DFT results

monoclinic ZrO2, neutral oxygen monovacancy (3-fold site), simulation box of 24 atoms by PBE0@PBE → computed maximum gap around the Fermi energy 3.821 eV, computed highest occupied to lowest unoccupied eigenvalue gap 2.236 eV; vs measured: undoped ZrO2 (P21/c): band gap = 5.5 eV